DFT results

Calculations on ordered Cd0.5Zn0.5Te (space group No. 115) with DFT (PBEsol) yield a lowest optical phonon at the zone centre (negative if imaginary) of 44.62 cm⁻¹.
With DFT-LDA, we obtain for trigonal selenium (-1% (0001) biaxial strain) a volume of 22.5 Å³/atom. In the lab, unstrained Se (P3121) shows a volume of 27.26 Å³/atom (diffraction).